Computed values

Hf2SnS2Se4 (space group P3m1) (under biaxial strain of +3% in the (0001) plane) was studied in optB88-vdW, where its total energy per atom referenced to zero strain equals 18.71 meV atom⁻¹ and its ⟨σ∥⟩ (tension positive) equals 3.833 GPa.
Within r²SCAN, LaYSbTe (space group R3m) is found to have an E_f of -1.63 eV per atom.
Within HSE, Al2PAs (space group R-3m) is found to have a lowest zone-centre optic mode frequency (negative when imaginary) of 80.30 cm⁻¹.
K2GaH5 (space group P4/mmm) was studied in N12, where its volume per atom equals 15.2 Å3/atom.
Within r²SCAN, InGaAsP (space group P-4m2) (+0.75% [001] uniaxial strain) (remark: without LO-TO splitting) is found to have an ω_max(Γ) of 347 cm⁻¹.
Within GGA-PBEsol, Nb4N2PAs (space group P-6m2) is found to have a C33 of 363.7 GPa, a C44 of 134.2 GPa, a Poisson's ratio (Hill) of 0.312, a polycrystalline P-wave velocity of 6.795 km/s, a S-wave velocity of the polycrystalline material of 3.551 km/s and a Debye temperature (elastic) of 497.0 K.
Within SOGGA11-X, Ba2InO3Br (space group P4/nmm) (under biaxial strain of +1% in the (001) plane) is found to have a calculated direct gap Eg,dir of 5.600 eV.
Cs2BaCl2Br2 (space group I4/mmm) was studied in GGA-PBEsol (remark: doubtful), where its directional harmonic mean hole mass ⟨1/mh*⟩⁻¹ equals 2.214 mₑ.
InAl2N3 (space group I-4m2) (+1.5% [110] uniaxial strain) was studied in GGA-PBEsol, where its calculated direct gap Eg,dir equals 1.677 eV.
Within rev-vdW-DF2, Ba2Sb (space group Fm-3m) is found to have an E_f of -0.88 eV per atom.
GeSn4S5 (space group R-3m) was studied in DFT-LDA, where its calculated energy gap equals 0.00 eV.
Zn2Sb2O7 (space group C2/c) was studied in r²SCAN, where its directional harmonic mean hole mass ⟨1/mh*⟩⁻¹ equals 2.866 mₑ.
chalcostibite CuSbS2 was studied in HSE, where its cell length a equals 6.066 angstrom, its unit-cell edge length b equals 3.806 angstrom, its c equals 14.58 angstrom, its density ρ equals 4.921 g/cm3, its average distance from each atom to its closest neighbor equals 2.350 angstrom and its distance from copper to the closest atom in its first coordination shell equals 2.318 angstrom. When it is measured, a = 6.018, b = 3.796, c = 14.495 Å (diffraction, on the paper's own axes) and the density is 4.95 g/cm³ (chalcostibite, natural mineral).
Cu2CdSnTe4 (space group I-42m) was studied in PET-OMat-S (machine-learned potential), where its lowest zone-centre optic mode frequency (negative when imaginary) equals 39.46 cm⁻¹.
VTa5Pt2 (space group P-4m2) was studied in MACE-MPA-0 (machine-learned potential), where its lowest zone-centre optic mode frequency (negative when imaginary) equals 75.75 cm⁻¹.
CaTl2O2 (space group R-3m) was studied in rev-vdW-DF2, where its modulus of rigidity (Hill average) equals 20.64 GPa, its isotropic Young's modulus in the Voigt–Reuss–Hill (VRH) scheme equals 52.43 GPa, its C11 equals 102.4 GPa, its C12 equals 33.33 GPa and its C13 equals 17.34 GPa.
Within PBEsol+DMFT, Zr2V3Ir (space group R-3m) is found to have a maximum long-time d-shell magnetic moment in the paramagnetic phase of 0.159 Bohr magnetons, a largest instantaneous d-electron local moment of 1.908 Bohr magnetons and a m*/m_band of 1.206.
Within PET-OMAD-S (machine-learned potential), CaMg2Sb2 (space group P-3m1) (pressure: 6 GPa) is found to have a K0 of 64 GPa.
ScCu2YO4 (space group P-3m1) was studied in PET-OMat-S (machine-learned potential), where its C44 equals 30.15 GPa, its Poisson's ratio (Hill) equals 0.319, its polycrystalline P-wave velocity equals 6.399 km/s, its S-wave velocity of the polycrystalline material equals 3.300 km/s and its Debye temperature (elastic) equals 452.7 K.
Ba4P2O (space group Cmce) was studied in AK13, where its calculated direct gap Eg,dir equals 2.431 eV.
Within GW (G₀W₀@PBE), KNa2As (space group Fm-3m) is found to have a calculated direct gap Eg,dir of 1.172 eV.
Within PET-MAD-S 1.6 (machine-learned potential), Hg4MgS4Te (space group Imm2) is found to have a volume per atom of 27.1 Å3/atom.
SrF2 (space group Pnnm) was studied in HSE, where its calculated energy gap equals 8.49 eV.
ZrTa2Nb2 (space group C2/m) was studied in DFT-LDA, where its volume per atom equals 17.9 Å3/atom.